B1 aluminium arsenide by MACE-MPA-0 (machine-learned potential) => average volume per atom 18.4 Å³ per atom; vs experiment: AlAs (F-43m): volume = 22.67 Å³/atom (diffraction)
tetragonal ordered PbZr0.5Ti0.5O3 (P4/mmm) by r2SCAN => average volume per atom 13.4 Å³ per atom
CuPt-ordered In0.5Ga0.5P, uniaxially strained by +1% along [0001] by GFN1-xTB (tight binding) => ΔE vs. the undeformed cell 0.844 meV atom⁻¹, uniaxial tensile stress (negative in compression) 1.126 GPa
HfGe3Si2N8 (C2) by PBEsol => ρ 6.032 g/cm³, ⟨d_NN⟩ 1.780 Å, lattice parameter a 9.672 Å, unit cell dimension b 6.627 Å, c 6.595 Å, β angle of the conventional unit cell 132.6 °
orthorhombic InS (Pnnm) by HSE06 => theoretical E_g 1.53 eV; vs experiment: band gap = 2.07 eV (β, orthorhombic, indirect)
trigonal Cl12PtRb4Ti (P-3m1) by PBEsol => harmonic mean of the directional hole effective masses 2.775 m₀
tetragonal Ge2O6PbSr (P4/mmm) by SevenNet-0 (machine-learned potential) => bulk modulus K 156 GPa
tetragonal Ga2Ru (P4/mmm) by PBE => theoretical E_g 0.00 eV; vs experiment: Ga2Ru (Fddd): optical gap = 0.85 eV (298 K)
rhombohedral Br6CdGe (R3), with the lattice vectors of CdSnBr6 by PBE+D3(BJ) => ⟨d_NN⟩ 2.560 Å, average nearest-neighbor distance at the 6-coordinate Ge site 2.526 Å
orthorhombic zirconium(IV) silicate (Cmmm), at a pressure of 6 GPa by PBE => average volume per atom 10.3 Å³ per atom; vs experiment: ZrSiO4 (I41/amd) at ambient pressure: volume = 10.91 Å³/atom (diffraction)
RuCo2NiSi8 (Cm), at 8 GPa by optB88-vdW => density of states within about 0.4 eV of the Fermi energy 0.349 states/eV per atom
rhombohedral Al2BaO6Zr (R32), at a pressure of 4 GPa by revPBE => theoretical E_g 3.01 eV